Calculated properties

When Cl6 Cr1 Cs2 Ti1 [#5] is calculated with r²SCAN+U, the net magnetization is 0.0 μ_B/atom.
We ran r²SCAN on Co7 Ge1 [#187] and found that its net magnetization is 1.5 μ_B/atom.
We ran PBE on Fe2 Ga1 Mn1 [#225] and found that its calculated density is 8.54 g/cm^3, its energy relative to competing phases is 43 meV per atom, its cohesive energy Ec is 4.16 eV atom⁻¹ and its total DOS at the Fermi energy is 0.22 per eV per atom.
We ran a learned potential, which relaxed it where DFT didn't on Ca1 Ni4 Si4 [#63] and found that its MLIP-optimized volume is 13.92 Å3/atom, its formation energy after relaxation with a machine-learned potential only is -0.463 eV atom⁻¹ and its ML-potential energy above competing phases at the potential's own optimised structure is 91 meV per atom.
We ran r²SCAN+U on Ba1 Ni2 O8 P2 [#148] and found that its heat of formation is -2.5 eV atom⁻¹.
When Li5GaPb [R3m] is calculated with r²SCAN, the calculated density is 4.27 g/cm^3, the energy relative to competing phases is 38 meV per atom, the cohesive energy Ec is 2.27 eV atom⁻¹ and the total DOS at the Fermi energy is 0.23 per eV per atom.
When Mg2 Rb1 Se4 Y1 [#166] is calculated with an optimally tuned hybrid with spin-orbit coupling, the calculated VBM–CBM gap is 4.0 eV.
When VIr3 [I4/mmm] is calculated with PBE, the calculated density is 18.45 g/cm^3, the energy relative to competing phases is 104 meV per atom, the cohesive energy Ec is 7.25 eV atom⁻¹ and the total DOS at the Fermi energy is 0.74 per eV per atom.
In experiments on MgH2 (P42/mnm), the volume is 10.27 Å³/atom (diffraction). We ran r²SCAN on γ-magnesium hydride and found that its V/N is 10 Å3/atom.
When Mn3 O6 Rb1 [#63] is calculated with r²SCAN+rVV10, the heat of formation is -2.1 eV atom⁻¹.
When As4 Ga2 Si1 Zn1 [#121] is calculated with HSE06+D3, the calculated VBM–CBM gap is 1.8 eV.
When Tl3MnBr5 [P63/mcm] is calculated with r²SCAN+U+rVV10, the largest site-resolved magnetic moment is 4.58 Bohr magnetons, the saturation magnetic polarisation Js is 0.00 T and the energy gain of the FM state over the most stable alternative spin configuration is -4 meV per magnetic atom.
When Ca4 Ir1 O6 [#167] is calculated with r²SCAN (remark: the magnetic order is undecided), the net magnetization is 0.1 μ_B/atom.
When L12 LaPd3 [Pm-3m] is calculated with PBE, the heat of formation is -0.8 eV atom⁻¹.
We ran rev-vdW-DF2 on Cl2 Ge1 Sc2 [#166] and found that its heat of formation is -1.7 eV atom⁻¹.
When Ag1 As2 O6 [#15] is calculated with r²SCAN, the net magnetization is 0.0 μ_B/atom.